DFT results

| Crystal | Symmetry | Case | Theory | Remark | Result | experiment |
|---|---|---|---|---|---|---|
| monoclinic HfO₂ | - | -2% biaxial strain in the (001) plane | PW91 | - | cell volume per atom 11.5 Å³/atom | unstrained HfO2 (P21/c): volume = 11.53 Å³/atom (diffraction) |
| V₄C₃Si | P6₃/mmc, No. 194 | on the lattice of Nb4C3Si | DFT (PBEsol) | - | computed band gap Eg 0.00 eV | - |
| Hg₂GeSe₄ | I4̄, No. 82 | +0.5% biaxial strain in the (100) plane | DFT (PBEsol) | - | total energy per atom referenced to zero strain 0.130 meV/atom; direction-averaged in-plane stress σip (positive for tension) 0.195 GPa | - |
| Zr2HfNb2N5 | R3m | - | PET-OMAD-S (machine-learned potential) | - | cell volume per atom 11.2 Å³/atom | - |
| Pt2In3Ga | P-4m2 | +2% uniaxial strain along [100], other dimensions held | MACE-MPA-0 (machine-learned potential) | - | total energy per atom referenced to zero strain 3.159 meV/atom; uniaxial stress (tension positive) 2.310 GPa | - |
| romarchite (SnO) | - | +0.8% biaxial strain in the (100) plane | DFT-LDA | - | lowest ω_opt(Γ) (< 0 if imaginary) 112.9 cm^-1 | - |
| WZ AlAs | - | +1.5% uniaxial strain along [1-100], other dimensions held | GW (G0W0 from PBEsol) | - | computed direct band gap 2.430 eV | unstrained AlAs (zincblende, F-43m): smallest direct gap = 3.03 eV (300 K, excitonic gap, high impurity content, photoluminescence) |
| B32 LiIn | - | - | PBEsol+SOC | - | cell volume per atom 19.4 Å³/atom | volume = 19.53 Å³/atom (diffraction) |
| NiAs-type CrTe | - | spins ferromagnetic | DFT (PBE) | - | a-axis length 4.128 angstrom; c 6.293 angstrom; theoretical density 6.422 g/cm^3; average distance from each atom to its closest neighbor 2.856 angstrom | CrTe (P63/mmc): a = 3.981 Å |
| GeSe | - | sheet, +1.2% uniaxial strain along a shortest lattice vector | DFT (PBEsol) | - | in-plane transverse strain -0.836 % | - |
| MnZn4 | Im-3m | - | revTPSS | not the ground state | total magnetic moment per atom 0.00 μ_B/atom | - |
| YScB₂O₆ | R3̄, No. 148 | +3% biaxial strain in the (0001) plane, other dimensions held | DFT (PBE) | - | harmonic average of the effective mass of holes over crystal directions 1.774 m_e; total energy per atom referenced to zero strain 22.71 meV/atom; direction-averaged in-plane stress σip (positive for tension) 10.62 GPa | - |
| Ba₂RuMnBi₄ | I4̄m2, No. 119 | +1% biaxial strain in the (001) plane | MACE-MPA-0 (machine-learned potential) | - | total energy per atom referenced to zero strain 0.803 meV/atom; direction-averaged in-plane stress σip (positive for tension) 0.398 GPa | - |
| Sc₆InN₇ | Immm, No. 71 | - | SevenNet-0+D3(BJ) (machine-learned potential) | - | cell volume per atom 11.4 Å³/atom | - |
| VTaO₄ | R3̄m, No. 166 | - | PBEsol+U | - | computed band gap Eg 1.97 eV | - |
| GaAl3N4 | Pm | -2% biaxial strain in the (010) plane | HSE06@PBE | - | computed direct band gap 5.046 eV | GaAl3N4 (alloy, P63mc): band gap = 5.2 eV (film, doped, 295 K, photoluminescence) |